Computed values

Crystal; Space group; Case; Functional; Remark; Result; expt.
(110)-oriented TiAu₂ surface; I4/mmm; 4.8 Å film; PBEsol; -; E_vac − EF 4.74 eV; -
(100)-oriented tetragonal HfO₂ surface; -; 5.3 Å film; r2SCAN; -; electron affinity χ 1.83 eV; HfO2 (phase not stated): electron affinity = 2.5 eV
RbO₃Cl; R3m; Sr_Rb, 25% Sr; HSE06@PBE; -; "calculated largest spacing between adjacent energy levels near the Fermi level 5.073 eV; calculated HOMO-LUMO gap 0.581 eV; net spin magnetization integrated over the cell 1 Bohr magnetons; maximum spin magnetic moment on a single atom 0.079 Bohr magnetons"; -
ordered In₀.₇₅Ga₀.₂₅Se; P3m1; -; PBE+D3(BJ); -; "a-axis length 3.964 angstrom; lattice constant c 16.58 angstrom"; -
(0001)-oriented alpha-quartz SiO₂ surface; P3₂21; 9.1 Å film; PBEsol+D3(BJ); doubtful: it includes the strain energy of another functional's geometry; γ_surf 2.43 J/m2; SiO2 (quartz, P3121): mean surface energy = 0.78 J/m² (powder)
Fe2W2Ni; Cmmm; -; WC; -; density of states within about 0.4 eV of the Fermi energy 1.010 states/eV per atom; -
C15 Au₂Pb; -; Vac_Pb⁰, 24-atom cell, Pb-rich; r2SCAN; doubtful: it includes the strain energy of another functional's geometry; E_f 0.70 eV; -
α-Cr₂O₃; -; -; PBEsol; -; maximum spin magnetic moment on a single atom 2.131 Bohr magnetons; ordered moment = 2.8 μB (corundum, for Cr, neutron diffraction)
InGaAlP₃; P3m1; Vac_Al⁰ (site 2 of 2), 36-atom cell; WC; doubtful: the moment doesn't fit the electron count, so bands are partly filled on this k-mesh; "net spin magnetization integrated over the cell 1.375 Bohr magnetons; maximum spin magnetic moment on a single atom 0.308 Bohr magnetons"; -
(112̄0)-oriented ordered Sr₀.₅Ca₀.₅O surface; P6̄m2; 8.5 Å film; r2SCAN+rVV10; doubtful: it includes the strain energy of another functional's geometry; γ_surf 1.42 J/m2; -
(0001)-oriented D019 Ti₃In surface; P6₃/mmc; 9.5 Å film; PBEsol; -; density of states within about 0.2 eV of the Fermi energy 1.677 states/eV per atom; -
(100)-oriented SrPbHf₂O₆ surface; I4̄2m; 8.6 Å film; PBEsol; -; electron affinity χ 2.80 eV; -
ordered GaP₀.₁₂₅As₀.₈₇₅; Pm; Sn_Ga (site 5 of 8), 12.5% Sn; PBEsol; -; calculated HOMO-LUMO gap 0.000 eV; -
(110)-oriented chalcopyrite CdSnP₂ surface; I4̄2d; 6.3 Å film; r2SCAN; -; ionization potential 5.50 eV; -
AlGa₃Sb₂As₂; Fmm2; -; PBE; -; ΔHf -0.24 eV per atom; -
TiMoS₂Se₂; P3m1; Mo_Ti⁰, 24-atom cell; LDA; -; density of states within about 0.4 eV of the Fermi energy 0.357 states/eV per atom; -
K₂Bi₃Pb; R3̄m; -; LDA; doubtful: it includes the strain energy of another functional's geometry; mixing enthalpy with respect to Fd3̄m KBi₂ and Fd3̄m KPb₂ 3.784 meV atom⁻¹; -
CuScAsCl; R3m; 2D sheet, 1 layer; LDA; -; "density of states within about 0.2 eV of the Fermi energy 0.935 states/eV per atom; maximum spin magnetic moment on a single atom 0.000 Bohr magnetons"; -
Rh; Fm-3m; -; PBEsol; -; average volume per atom 13.5 Å³ per atom; volume = 13.75 Å³/atom (diffraction)
GeTi₂SnO₈; R3m; -; MS2; doubtful: it includes the strain energy of another functional's geometry; mixing enthalpy with respect to R3m GeTi₃O₈ and R3m GeSn₃O₈ -9.475 meV atom⁻¹; -
LiHg₃; P6₃/mmc; Vac_Hg⁰, 24-atom cell, Hg-rich; r2SCAN+D3(BJ); doubtful: it includes the strain energy of another functional's geometry; E_f 0.65 eV; -
MoSeS; P3̄m1; -; PBE+D3(BJ); -; "calculated largest spacing between adjacent energy levels near the Fermi level 0.655 eV; calculated HOMO-LUMO gap 0.655 eV"; MoSeS (P3m1): optical gap = 1.78 eV (film, 1 layer, 0 K, photoluminescence of the neutral exciton)
Nb2WCN2; P3m1; (11-20) surface, 8.8 Å film; r2SCAN; doubtful: it includes the strain energy of another functional's geometry; γ_surf 3.33 J/m2; -
ReAg₂Cl₆; R3̄; 2D sheet, 2 layers; HSE06@PBE; -; calculated energy gap 2.47 eV; -
In₄P₂AsSb; Cm; -; PET-OMat-S (machine-learned potential); -; Debye temperature from elastic wave velocities 239.2 K; -
(101̄0)-oriented Nb₂AlC MAX phase surface; P6₃/mmc; 5.4 Å film; r2SCAN; -; E_vac − EF 4.35 eV; -
ordered InSe₀.₅S₀.₅; -; 2D sheet; HSE06@PBE; doubtful; electron affinity χ 4.29 eV; -
Ti2NbN3; I4/mmm; (001) surface, 12.8 Å film; WC; doubtful: it includes the strain energy of another functional's geometry; γ_surf 1.57 J/m2; -
CaAg₂GeO₄; I4̄2m; P_O, 1 in 16; PBEsol; -; "a-axis length 4.940 angstrom; lattice constant c 9.879 angstrom; mean shortest interatomic distance from the doping site 2.256 angstrom; ΔV_atom/V_atom 0.230 %"; -
MgCdZn₃Se₅; Imm2; -; HSEsol; -; calculated energy gap 2.17 eV; -
(010)-oriented Ta₂O₅ surface; Cmmm; 12.9 Å film; PBE; doubtful: it includes the strain energy of another functional's geometry; γ_surf 0.47 J/m2; -
antifluorite Mg2Ge; Fm-3m; (311) surface, 13.4 Å film; r2SCAN; -; γ_surf 1.30 J/m2; -